First-principles data

Formula, Symmetry, Case, experiment, Functional, Remark, Result
zinc-blende ZnSe, F-43m, -, "band gap 2.7 eV (zincblende, 298 K)", LDA, -, computed energy gap 1.10 eV
gamma-AlTi, P4/mmm, -2.4% uniaxial strain along [110], -, LDA, -, "average DOS within approximately ±0.2 eV of the Fermi level 0.905 states/eV per atom; avg. Fermi velocity v_F 3.741 10⁵ m/s; ħω_p (directional average) 5.144 eV; bulk resistivity × MFP, directional mean 8.072 10⁻¹⁶ Ω m²; strain energy per atom 2.380 meV/atom; σ (uniaxial, tension positive) -2.035 GPa"
Au, Fm-3m, -, "band gap 0 eV (a metal, no gap)", LDA+SOC, -, computed energy gap 0.00 eV
CuRuMo2, P4mm, -, -, r2SCAN, -, ΔH_f 0.22 eV per atom
ZnTe, F-43m, "+1% biaxial strain in the (001) plane, other dimensions held", "unstrained ZnTe (sphalerite, F-43m): band gap 2.2 eV", PBEsol, -, computed energy gap 1.15 eV
ZB GaAs, -, -, "electron mobility 8500 cm²/(V s) (300 K, handbook's upper value for pure samples), hole mobility 400 cm²/(V s) (low field)", PBEsol on HSE06 bands+SOC, -, "orientation-averaged electron mobility at 300 K 9119 cm²/(V s); μ_e along the stress axis at 300 K 9119 cm²/(V s); mean transverse electron mobility (⊥ to the loading axis, 300 K) 9119 cm²/(V s); hole mobility μ_h at 300 K (averaged over directions) 402.1 cm²/(V s); μ_p (∥ stress, 300 K) 402.1 cm²/(V s); μ_p (⊥ stress, avg., 300 K) 402.1 cm²/(V s)"
B3N2P, I-4m2, -1% biaxial strain in the (100) plane, -, AM05, -, strain energy per atom 3.557 meV/atom; ⟨σ_∥⟩ (tension positive) -7.309 GPa
ordered Cd0.5Zn0.5Te, R3m, -, -, PBEsol, without LO-TO splitting, highest Γ-point phonon frequency 175 cm⁻¹
ordered In0.5Al0.5N, R-3m, -, -, PBEsol on HSE06 bands+SOC, -, orientation-averaged electron mobility at 300 K 1100 cm²/(V s); ab-plane electron mobility μ_e at T = 300 K 1039 cm²/(V s); 300 K electron mobility along the crystallographic c-axis 1223 cm²/(V s); hole mobility μ_h at 300 K (averaged over directions) 75.67 cm²/(V s); in-plane (ab) hole mobility at 300 K 53.40 cm²/(V s); hole mobility parallel to c at T = 300 K 120.2 cm²/(V s)
Ga2InCu3O6, C2/m, -, -, PBEsol, -, V/N 11.8 Å³ per atom
Al4CuRh, I422, -, -, PBEsol, -, density ρ 5.108 g cm⁻³; ⟨d_NN⟩ 2.537 angstrom; lattice parameter along the a axis 5.984 angstrom; c-axis lattice parameter 4.981 angstrom; average Rh-site bond length (10 nearest neighbors) 2.546 angstrom
HfZrN2, P-6m2, -, -, PBEsol, doubtful, avg. Fermi velocity v_F 4.767 10⁵ m/s
ZrCoAs, F-43m, -, -, HSEsol, -, computed direct band gap 2.726 eV
zinc-blende ZnS, F-43m, +1.6% biaxial strain in the (001) plane, "unstrained ZnS (sphalerite, F-43m): bulk modulus 76.5 GPa (isothermal)", PBEsol, -, compression modulus 76 GPa
Mg2BaSb2, P-3m1, -, -, HSE06@PBE, -, computed energy gap 1.36 eV
ordered Cd0.5Hg0.5S, P3m1, at 2 GPa, -, Stillinger-Weber (force field), -, V/N 24.3 Å³ per atom